DFT results

Ni2Ge3O8 (C2/m) by PET-OMat-S (machine-learned potential) -> volume per atom 11 Å3/atom
calcium cadmium gallium nitride CaCd2Ga2N4 (Cm) by DFT (PBEsol) -> volume per atom 14 Å3/atom
Ga3AlNAs3 (Pmm2) by DFT (PBEsol) -> volume per atom 19 Å3/atom
zirconium titanium silicide Zr3TiSi4 (Pm) by r2SCAN-L -> volume per atom 17 Å3/atom
Sr2Lu2Cu2Se3S3 (Cm), +3% strain applied along the [010] axis by DFT (PBEsol) -> volume per atom 22 Å3/atom
MgSm2Y (P4mm) by hybrid DFT (HSE06) -> volume per atom 38 Å3/atom
intermetallic VCo3Ga2 (Cmmm) by DFT (r2SCAN) -> volume per atom 12 Å3/atom
intermetallic Mn3CoNi2 (Pmmm) by PET-OMat-S (machine-learned potential) (remark: not the ground state) -> volume per atom 11 Å3/atom
In2Ga2As3P (C2) by DFT (LDA) -> volume per atom 24 Å3/atom
intermetallic Zr2In (P6_3/mmc) by hybrid DFT (HSE06) -> volume per atom 22 Å3/atom
rock-salt GeS (Fm-3m) by rVV10 -> volume per atom 21 Å3/atom [expt.: GeS (Pnma): volume 20.48 Å³/atom (diffraction)]
AlB2N3 (Cmc2_1), external pressure of 4 GPa by DFT (PBEsol) -> volume per atom 7 Å3/atom